Simulation summary

cotunnite (PbCl2) (Pnma) by PET-OMAD-S (machine-learned potential) -> volume 26 Å³/atom [measured: volume = 25.91 Å³/atom (diffraction)]